Computed values

Q: What does DFT-HSE06 give for Co1 Na2 Ni1 O4 [No. 13]?
A: The computed band gap E_g is 2.18 eV.

Task: estimate the DFT-HSE06 result for wurtzite-derived Mg₂PN₃.
Answer: computed band gap E_g 5.06 eV
In the lab, it shows a band gap of 5.3 eV (powder, N K-edge X-ray emission and absorption spectroscopy).

Q: What does r2SCAN+U give for Li1 O4 Si1 V1 [No. 91]?
A: The density ρ is 3.90 g/cm³ and the formation energy ΔE_cp relative to the most competing phases is 28 meV/atom.

Q: What does DFT-r2SCAN give for a (110)-oriented Cu1 Fe3 Ti4 surface [No. 229]?
A: The surface energy γ is 2.11 J/m².

Q: What does DFT-r2SCAN give for Mg4 Nb2 O9 [No. 165]?
A: The volume per atom is 10.8 Å3/atom.
As measured, it has a volume of 10.79 Å³/atom (diffraction).

Q: What does DFT-HSE06 give for Fe3 O4 [No. 9]?
A: The mean altermagnetic spin-splitting energy calculated with the HSE06 hybrid functional is 0.026 eV.

Task: estimate the DFT-r2SCAN result for Ga3 La3 Th4 [No. 11].
Answer: formation energy -0.36 eV per atom

Task: estimate the DFT-r2SCAN result for Nb8 Si1 [No. 189].
Answer: net magnetization 0.00 μB/atom

Task: estimate the r2SCAN+rVV10 result for ordered Ge₀.₄Si₀.₆Se [No. 115].
Answer: volume per atom 24.0 Å3/atom

Task: estimate the r2SCAN+U result for Cu3ZnBeO5 [Pmna].
Answer: energy by which the lowest altermagnetic ordering is favored over its best non-AM competitor -7.1 meV per magnetic atom

Q: What does DFT-r2SCAN give for a (102)-oriented Nb1 O5 P1 surface [No. 115] (remark: may be polar)?
A: The surface energy γ is 1.32 J/m².

Q: What does DFT-r2SCAN give for Ni1 Si1 Ti1 [No. 189]?
A: The density ρ is 5.76 g/cm³, the formation energy ΔE_cp relative to the most competing phases is 42 meV/atom, the cohesive energy is 5.49 eV per atom and the total DOS at the Fermi energy is 0.49 per eV per atom.